r²SCAN, for the best-conducting or the mean polarisation gives cubic Cd2MgPt (space group Fm-3m, no. 225) an energy of the lowest-lying plasmon mode for the most conducting or the mean polarization of 2.15 eV.
r²SCAN+rVV10 gives rhombohedral As2Sn2Sr (space group R-3m, no. 166) an atomic volume of 27.5 Å³ per atom. In the lab, it shows a volume of 27.27 Å³/atom (diffraction).
r²SCAN+rVV10 predicts that Li2PtSe2 (space group Cmc21) has a density ρ of 6.50 g/cc, an E_compound − E_competing phases of 78 meV/atom and an atomization energy per atom of 3.88 eV/atom.
TASK predicts that Ag2GeWO6 (space group R3) has a calculated Eg^dir − Eg (TASK) of 0.20 eV.
r²SCAN gives hexagonal CaO6Sb2 (space group P63/mcm, no. 193) a net magnetization of 0.00 μB/atom.
r²SCAN with independent particles and HSE06's gap, at long wavelengths gives KP2N3F2 (space group Pnc2) (gap: HSE06, wavelength: 589, thickness: 500) a static refractive index in the independent-particle approximation of 1.69 and an independent-particle birefringence Δn in the long-wavelength limit of 0.144.
Boltzmann equation in PET-MAD, on a structure that the potential relaxed and DFT didn't gives MgScBO4 (space group P21/m) (temperature: 300) a MLIP-BTE ⟨κ_lat⟩ at 300 K of 5.62 W/(m·K), a phonon thermal conductivity in the direction of highest conductivity at 300 K from Boltzmann transport calculations with an ML potential of 6.65 W/(m·K), a lattice thermal conductivity along the least conductive direction at 300 K (BTE, machine-learned potential) of 3.59 W/(m·K), a κL,max/κL,min at 300 K (MLIP, BTE) of 1.85, an isotropic average of κl at 300 K in the absence of isotopic disorder (MLFF-based Boltzmann transport calculation) of 5.71 W/(m·K) and a mean ratio of phonon linewidth to phonon frequency at 300 K from the Boltzmann equation with MLIP force constants of 2.6 %.
r²SCAN predicts that trigonal CaHLi2N (space group P3m1, no. 156) has an atomic volume of 12.5 Å³ per atom.
r²SCAN gives tetragonal CdSSe2Si (space group P42/mnm, no. 136) an atomic volume of 28.6 Å³ per atom.
r²SCAN predicts that monoclinic F5LiTe (space group C2, no. 5) has a density ρ of 3.68 g/cc and an atomization energy per atom of 3.69 eV/atom.
r²SCAN gives cubic AlCsO2 (space group Fd-3m, no. 227) an ε∞ of 3.08, a frequency of the lowest Γ-point optical mode of 71 cm⁻¹, an ω_max(Γ) with LO–TO splitting of 924 cm⁻¹ and a mean infrared-active phonon frequency of 99 cm⁻¹.
HSE06 predicts that Na2TiMoO6 (space group R-3) has a calculated direct band gap of 4.67 eV and a density ρ of 3.90 g/cc.
HSE06 gives LiI·H2O (space group Pmma) a calculated band gap of 4.81 eV.
vdW-DF3-opt2 predicts that tetragonal IrRbSi (space group P4/nmm, no. 129) has a density ρ of 5.91 g/cc, an E_compound − E_competing phases of 57 meV/atom and a density of states at the Fermi level of 0.21 per eV per atom.
r²SCAN gives Na2CdF4 (space group I-42d) a net magnetization of 0.00 μB/atom.
r²SCAN+rVV10 predicts that SrTlIn2 (space group P4/mmm) has a solar absorptance αs (flat surface) of 17 %, a −ε1/ε2 at 532 nm of 2.01, a R at 532 nm of 82 %, a T_vis (daylight, 10 nm thick film) of 28 %, a 532 nm reflectivity contrast between light polarizations of 1 points and a ratio of the second-largest to the largest principal plasma energy of 0.98.
r²SCAN+rVV10 predicts that rhombohedral GaHO2 (space group R3m, no. 160) has a polar well depth of 12.0 meV/atom and an energy barrier for polarization reversal of 12.0 meV/atom.
RPBE predicts that hexagonal BaCu (space group P63/mmc, no. 194) (compare: elements) has a volume calculated with the RPBE functional of 38.28 Å³ per atom and a RPBE enthalpy of formation ΔHf at 0 K of -0.097 eV/atom.
optB86b-vdW gives tetragonal F5H4NO2 (space group I-4, no. 82) an atomic volume of 11.1 Å³ per atom.
r²SCAN+rVV10 predicts that cubic NiTeZn (space group F-43m, no. 216) has a ΔEf of -0.20 eV/atom.
HSE06 predicts that tetragonal AsBeLi (space group P4/nmm, no. 129) (remark: without LO-TO splitting) has a top zone-centre optical mode of 577 cm⁻¹.
r²SCAN predicts that cubic CGaMn3 (space group Pm-3m, no. 221) has a net magnetization of 0.00 μB/atom. Experiment gives it a saturation moment per atom of 0.852 μB (cubic perovskite, ferromagnetic cubic phase).
r²SCAN gives rhombohedral P16Th9Y6 (space group R-3m, no. 166) a ΔEf of -1.73 eV/atom.
r²SCAN+U gives rhombohedral Cr2LiO6Sb (space group R3, no. 146) an atomic volume of 10.3 Å³ per atom.
r²SCAN predicts that ScNbO4 (space group C2) has a density ρ of 4.24 g/cc, an E_compound − E_competing phases of 42 meV/atom and an atomization energy per atom of 6.96 eV/atom.
r²SCAN+rVV10 gives monoclinic LiN3 (space group C2/m, no. 12) an atomic volume of 10.4 Å³ per atom.
an independent-particle absorption spectrum (r²SCAN, shifted to HSE06's gap) predicts that tetragonal BaFMgP (space group P4/nmm, no. 129) has a photon energy at which the absorption coefficient reaches 1 μm⁻¹ of 3.14 eV, an electronic contribution to the relative permittivity at the independent-particle level of 5.40, a spread of the absorption onset energy E_onset between polarisations of 0.23 eV and a calculated absorption onset relative to the band gap of 0.68 eV.
r²SCAN+rVV10 predicts that tetragonal CdSnTe4Tl2 (space group I-42m, no. 121) has a conduction-band density of states effective mass of 0.51 mₑ, a smallest principal value of the conduction-band effective mass tensor of 0.18 mₑ, a largest principal value of the conduction-band effective mass tensor of 0.24 mₑ, an energy of the next band above the CBM at the same k-point, relative to the CBM of 1.81 eV, a m*_DOS,h of 0.49 mₑ and a mh* along the lightest direction of 0.31 mₑ.
HSE06 gives monoclinic CsF5I2Zr (space group P2/m, no. 10) a calculated direct band gap of 2.55 eV.
r²SCAN gives Dy4RhAl (space group F-43m) a ΔEf of -0.57 eV/atom.
r²SCAN predicts that rhombohedral Ca3O12Sc2Ti3 (space group R3, no. 146) has a density ρ of 3.79 g/cc, an E_compound − E_competing phases of 88 meV/atom and an atomization energy per atom of 6.58 eV/atom.
r²SCAN+rVV10 gives PrPt (space group Pnma) an atomic volume of 24.2 Å³ per atom.